DFT results

[r2SCAN meta-GGA] LaPd3B (space group Pm-3m): energy of formation = -0.6 eV/atom
[r2SCAN meta-GGA] NbO(PO4) (space group P4/nmm): energy of formation = -2.7 eV/atom
[r2SCAN meta-GGA] Y3Sc6Tl2PbC3 (space group P4/mmm): energy of formation = -0.7 eV/atom
[DFT-LDA] NbSbSeS (space group P3m1): energy of formation = -0.8 eV/atom
[r2SCAN meta-GGA] NaNO3 (space group Cc): energy of formation = -1.0 eV/atom; vs experiment: NaNO3 (R-3c): formation enthalpy = -467 kJ/mol (298 K)
[r2SCAN+rVV10] LiNbO3-type MgTiO3: energy of formation = -3.3 eV/atom; vs experiment: MgTiO3 (R-3): formation enthalpy = -1570 kJ/mol (298 K, Kubaschewski's thermochemical tables)
[DFT (PBEsol)] KNb3O7 (space group I-4m2): energy of formation = -2.6 eV/atom
[r2SCAN meta-GGA] Ca2RhH6 (space group I4/mmm): energy of formation = -0.6 eV/atom
[HSE06 hybrid DFT] WAl2 (space group Fm-3m): energy of formation = 0.7 eV/atom
[r2SCAN meta-GGA] Ba2NF (space group R-3m): energy of formation = -2.0 eV/atom
[r2SCAN meta-GGA] Ca2BeSi3N6 (space group P1): energy of formation = -1.4 eV/atom
[HSE06 hybrid DFT] CaZnPH (space group P3m1): energy of formation = -0.7 eV/atom
[r2SCAN+rVV10] CsRbS (space group P4/nmm): energy of formation = -1.2 eV/atom
[r2SCAN+rVV10] KGeH3 (space group Cm): energy of formation = -0.2 eV/atom
[vdW-DF-cx] YSeCl (space group Pmmn): energy of formation = -2.2 eV/atom
[r2SCAN+U] KNaNiF6 (space group F-43m): energy of formation = -2.3 eV/atom